formula, symmetry, system, measured, theory, remark, average volume per atom [Å^3/atom]
Ca2Ru4Ge2AsP, Amm2, -, -, PET-MAD-S 1.6 (machine-learned potential), -, 17.5
rhombohedral ordered Cs₀.₅RbNa₁.₅As, "R3̄m, No. 166", -, -, DFT (PBEsol), -, 37.0
trigonal Cd4 Hg2 S1 Te5, "P3m1, No. 156", (0001) in-plane biaxial strain of +1%, -, DFT (r2SCAN), -, 34.0
orthorhombic ordered Mg₀.₅Hg₀.₂₅Zn₀.₂₅Te, "Pmm2, No. 25", -, -, PET-OMAD-S (machine-learned potential), -, 32.2
tetragonal Al2 Sr1 Te4, "I422, No. 97", -, -, DFT-LDA, -, 30.8
orthorhombic Ca4 O8 Si1 Ti1, "Cmmm, No. 65", -, -, DFT (r2SCAN), -, 11.5
tetragonal As1 Ga3 P2, "I4̄m2, No. 119", -, -, hybrid DFT (HSE06), -, 21.1
Cs3NaAu2AsP, Pm, -, -, DFT (PBEsol), doubtful: it relaxed to a cell whose proportions differ from the given one's by over 8%, 35.8
rhombohedral Bi2 Se2 Sn1 Te2, "R3m, No. 160", (0001) in-plane biaxial strain of +1.6%, -, GFN1-xTB (tight binding), -, 26.8
Rb2Sc2F4Br3Cl, I4mm, -4.5% biaxial strain in the (001) plane, -, MACE-MPA-0 (machine-learned potential), -, 24.0
hexagonal tungsten diarsenide (WAs₂), "P6₃/mmc, No. 194", -, -, DFT (PBEsol), -, 18.8
NaNO2, Imm2, -, volume 13.92 Å³/atom (diffraction), MACE-MPA-0 (machine-learned potential), -, 14.0
hexagonal ordered Hf₀.₅Zr₁.₅NbN₃, "P6̄m2, No. 187", -, -, SCAN+rVV10, -, 11.4
In2GaSb3, Cmc21, -, -, PET-MAD-S 1.6 (machine-learned potential), -, 32.9
tetragonal Ti1 Zn1, "P4/mmm, No. 123", -, -, optB88-vdW, -, 15.4
triclinic Br4 Ga1 Hg1, "P1̄, No. 2", -, -, r²SCAN+D3(BJ), -, 31.3